crystal	space group	functional	result	experimental value
Ba2InF8	C2/m	r2SCAN meta-GGA	energy spacing ΔE between the α- and β-spin valence-band tops 0.01 eV	-
TiNbSe$_{4}$	No. 12	r²SCAN+rVV10	unscreened intraband plasma energy 3.38 eV; minimum unscreened ħω_p over polarizations 1.31 eV; energy of the lowest-lying plasmon 20.32 eV; solar absorptance of an opaque sample 58 %; fraction of daylight transmitted by a 10-nm-thick film 59 %; energy width ΔE of the hyperbolic window 0.31 eV	-
Sc$_{4}$ZrIn$_{5}$	No. 123	r2SCAN meta-GGA	Im ε$_{inter}$ at ħω = 3 eV 15; Im ε$_{inter}$ at ħω = 5 eV 11	-
YFeCoP$_{2}$	No. 119	r2SCAN meta-GGA	electron occupation of the 4d subshell per yttrium atom 2.3; electron occupation of the 3d subshell per iron atom 7.0; occupied Fe 3d band centre relative to E$_{F}$ -2.27 eV; electron occupation of the 3d subshell per cobalt atom 8.0; occupied Co 3d band centre relative to E$_{F}$ -2.13 eV; electron occupation of the 3p subshell per phosphorus atom 3.6	-
Mn2Pd5In	Pbam	r2SCAN meta-GGA	μ_Mn 4.20 μ_B; μ_In -0.03 μ_B	-
KZnSb	No. 187	r²SCAN+rVV10	mean atomic volume 31 Å^3/atom	KZnSb (P63/mmc): volume = 31.24 Å³/atom (diffraction)
Zr$_{2}$Au$_{3}$Ga	No. 25	r2SCAN meta-GGA	stiffness matrix element C$_{44}$ 66.7 GPa; stiffness matrix element C$_{55}$ 35.4 GPa; stiffness matrix element C$_{66}$ 40.3 GPa	-
Au$_{7}$Zn	No. 225	r2SCAN meta-GGA	DOS at E$_{F}$ 0.30 per eV per atom	-
V$_{6}$RhSn	No. 200	r2SCAN meta-GGA	electric field gradient (EFG) V$_{zz}$ at vanadium nuclei 2.15 ×10²¹ V/m²; asymmetry parameter of the electric field gradient at V 0.94; V quadrupolar coupling magnitude 2.70 MHz; highest-frequency V NQR line 0.524 MHz; electric field gradient (EFG) V$_{zz}$ at rhodium nuclei -0.02 ×10²¹ V/m²; electric field gradient (EFG) V$_{zz}$ at tin nuclei 0.32 ×10²¹ V/m²	-
C$_{8}$H$_{5}$BrN$_{2}$S	No. 2	r2SCAN meta-GGA	band gap E$_{g}$ neglecting spin-orbit coupling (r2SCAN) 2.61 eV	-
AuF$_{4}$	No. 43	HSE06 hybrid DFT	calculated minimum direct band gap 2.09 eV; calculated band gap including spin-orbit coupling 1.90 eV	-
HfZrAuZn	No. 38	r2SCAN meta-GGA	Hf 5d PDOS at E$_{F}$ (states/eV/Hf atom) 1.27; Zr 4d PDOS at E$_{F}$ (states/eV/Zr atom) 1.25; Au 5d PDOS at E$_{F}$ (states/eV/Au atom) 0.14; Zn 3d PDOS at E$_{F}$ (states/eV/Zn atom) 0.023	-
Sc$_{6}$C$_{2}$Se$_{3}$S	No. 12	r2SCAN meta-GGA	stiffness matrix element C$_{11}$ 219 GPa; stiffness matrix element C$_{12}$ 53.2 GPa; stiffness matrix element C$_{13}$ 60.9 GPa; stiffness matrix element C$_{22}$ 220 GPa; stiffness matrix element C$_{23}$ 60.4 GPa; stiffness matrix element C$_{33}$ 209 GPa	-
CaMn$_{2}$PN	No. 63	r2SCAN meta-GGA	B$_{0}$ 72 GPa	-
NaPdPaTe$_{3}$	No. 63	r²SCAN + spin-orbit coupling	spin splitting ΔE$_{VB}$ 0.00 meV; valence-band spin-splitting constant 0.00 eV Å; CB spin splitting 0.00 meV; spin-splitting strength α in the conduction band 0.00 eV Å	-
Y$_{2}$RhAuIn$_{4}$	No. 38	r2SCAN meta-GGA	450 nm reflectance 51 %; 550 nm reflectance 51 %; 633 nm reflectance 56 %; 650 nm reflectance 57 %	-